Simulation summary

| Formula | Symmetry | Case | Functional | Result | lab value |
|---|---|---|---|---|---|
| Cs<sub>4</sub>Ca<sub>3</sub>As<sub>2</sub>S<sub>2</sub> | Cccm | - | HSE06+D3 | calculated smallest direct gap 2.78 eV; calculated E<sub>g</sub> (with SOC) 2.68 eV; volumetric mass density 3.71 g/cm^3; E<sub>hull</sub> (compound itself excluded from the hull) 75 meV/atom | - |
| zircon-type ScAsO<sub>4</sub> | I4<sub>1</sub>/amd | - | r²SCAN0 | heat of formation -2.54 eV atom⁻¹ | - |
| sulphotsumoite (Bi<sub>3</sub>Te<sub>2</sub>S) | - | - | HSE | calculated smallest direct gap 0.16 eV; calculated E<sub>g</sub> (with SOC) 0.06 eV | - |
| (301)-oriented CdBe<sub>4</sub>Te<sub>5</sub> surface | C2 | - | r²SCAN+rVV10 | VBM depth below vacuum 5.53 eV | - |
| CaCdW<sub>2</sub>O<sub>8</sub> | I-4 | - | r²SCAN+U, scaled to measurement | Mn²⁺ emission energy (r2SCAN+U) 2.31 eV | - |
| Y<sub>2</sub>PdGa | Imma | - | r²SCAN | volumetric mass density 6.34 g/cm^3; E<sub>hull</sub> (compound itself excluded from the hull) 30 meV/atom; cohesive energy per atom 4.61 eV atom⁻¹; DOS at the Fermi level 0.78 per eV per atom | - |
| In2Ga7AlAs10 | P1 | interstitial H | the study of a defect (r²SCAN+rVV10, against HSE06's band edges) | defect formation energy for a midgap Fermi level, minimized over the allowed atomic chemical potentials 1.93 eV | - |
| Ga<sub>2</sub>Ti<sub>2</sub>O<sub>7</sub> | C2/c | - | r²SCAN | magnetic moment per atom 0.00 μ_B/atom | - |
| LaBiW<sub>2</sub>O<sub>9</sub> | P2<sub>1</sub>/c | - | HSE | calculated smallest direct gap 3.48 eV; calculated E<sub>g</sub> (with SOC) 3.10 eV | - |
| BaNiGaO | P4/nmm | - | r²SCAN | heat of formation -1.43 eV atom⁻¹ | - |
| ScFe3Si2 | P6/mmm | (11-21) surface | r²SCAN | workfunction 4.07 eV | - |
| Zn4B6O12Se | I-43m | - | HSE | calculated electronic band gap 6.20 eV | band gap = 4.42 eV (optical) |
| CsScPt3 | P-3m1 | - | r²SCAN+rVV10 | volume 34.3 A^3/atom | - |
| As<sub>2</sub>Se<sub>3</sub> | C2/m | - | r²SCAN+rVV10 | heat of formation -0.12 eV atom⁻¹ | As2Se3 (phase not stated): formation enthalpy = -24.5 kcal/mol (298 K) |
| AuGaO2 | R-3m | - | HSEsol | heat of formation -1.27 eV atom⁻¹ | - |
| Ba<sub>3</sub>HfO<sub>5</sub> | P4/ncc | - | HSE | calculated electronic band gap 4.13 eV | - |